Calculated properties

When AlNi (No. 123) (same cell size and shape as TiAl) is calculated with DFT-LDA, the computed VBM–CBM gap is 0.0 eV. Measurements on unstrained AlNi (CsCl structure, Pm-3m) find a band gap of 0 eV (metallic, no gap).
When zinc blende BP (No. 216) (uniaxial strain ∥ [001]: +1.6%) is calculated with GW (G0W0 from PBE), the computed VBM–CBM gap is 1.8 eV. As measured, unstrained BP (F-43m) has a band gap of 2.0 eV (300 K).
When GaAl3P2As2 (P-4m2) is calculated with GW (G0W0 from PBE), the computed VBM–CBM gap is 2.1 eV.
We ran GLLB-SC on antifluorite K2Se and found that its computed VBM–CBM gap is 5.5 eV.
We ran r²SCAN on Al2CuRh (No. 156) (same cell size and shape as AgCuAl2) and found that its computed VBM–CBM gap is 0.0 eV.
When antifluorite Na2Se (under an applied pressure of 0.5 GPa) is calculated with HSE06@PBE, the computed VBM–CBM gap is 3.0 eV.
When bromargyrite (AgBr) (under an applied pressure of 4 GPa) is calculated with GW (G0W0 from PBE), the computed VBM–CBM gap is 1.7 eV. In experiments on AgBr (Fm-3m) at ambient pressure, the band gap is 2.5 eV (powder, UV-vis diffuse reflectance).
We ran GW (G0W0 from PBE) on KF (No. 225) (under an applied pressure of 15 GPa) and found that its computed VBM–CBM gap is 11.2 eV. When KF (Fm-3m) at ambient pressure is measured, the band gap is 10.8 eV.